Fe₂P₂O₇ in C2/m by HSE06 => magnetic moment 0.7 Bohr magnetons per atom
Mo2TiVSe8 in Pmm2 by r²SCAN+D3(BJ) => magnetic moment 0.1 Bohr magnetons per atom
6H-ZnS, -2% equibiaxial strain in (10-10) by r2SCAN => strain energy 7.355 meV atom⁻¹, average of the two in-plane principal stresses (tension taken as positive) -2.926 GPa
La2BiTe in Cmme by PBEsol => D(E) averaged from about 0.4 eV below to about 0.4 eV above E_F 0.524 states/eV per atom, Hill shear modulus 28.26 GPa, Hill-averaged Young's modulus 72.78 GPa, highest Γ-point phonon frequency of the simulation cell 141.4 1/cm, energy relative to the ordered I41/amd structure 1.919 meV atom⁻¹, ν (Hill average) 0.288
LiBiO₂ (lithium bismuth oxide) in P2₁/m by WC => conduction-band effective mass 0.73 m0
MgCdZnHgS₄ in Pmm2 by PET-OMAD-S (machine-learned potential) (remark: without LO-TO splitting) => maximum zone-center phonon frequency (no LO-TO splitting) 365 1/cm
In3GaP3As in Amm2 by sX-LDA => calculated min. direct gap 0.522 eV
SrNi₂Ge₂ (strontium nickel germanide) in I4/mmm by HSE06 => calculated energy band gap 0.0 eV; vs experiment: band gap 0 eV (ThCr2Si2 type, a metal, no gap)
ZrS₂I₂ in P-1 by SevenNet-0+D3(BJ) (machine-learned potential) => lowest optical phonon frequency at Γ (imaginary shown as negative) 40.28 1/cm
SiO₂ in Ia-3d by PET-OMAD-S (machine-learned potential) => cell volume per atom 17 Å³ per atom; vs experiment: SiO2 (P3121): volume 12.62 Å³/atom (diffraction)
In₂SeS in P-6m2 by r²SCAN+D3(BJ) => a 3.947 Å, c-axis length 16.63 Å, mass density 5.043 g/cc, average nearest-neighbor distance 2.583 Å
TaNb2MoC4 in P-1, P-1 order by PET-MAD-S 1.6 (machine-learned potential) => elastic Debye temperature θ_D 572.3 K
IrPt4Ag3 in P3m1, +1% biaxial strain in the (0001) plane by PBEsol (remark: doubtful) => magnetic moment 0.0 Bohr magnetons per atom
La₃SeO₃ in R-3, in the unit cell of La₃SO₃ by r2SCAN => average nearest-neighbor distance 2.481 Å, mean bond length between the Se site and its 6 nearest neighbours 3.063 Å
FePt₆Pd intermetallic in I4/mmm by PBEsol => D(E) averaged from about 0.4 eV below to about 0.4 eV above E_F 1.260 states/eV per atom, highest spin moment of any atom 3.190 Bohr magnetons
Nb₂Rh₂AlSb (niobium rhodium aluminum antimonide) in I-42d by MS0 => cell volume per atom 18 Å³ per atom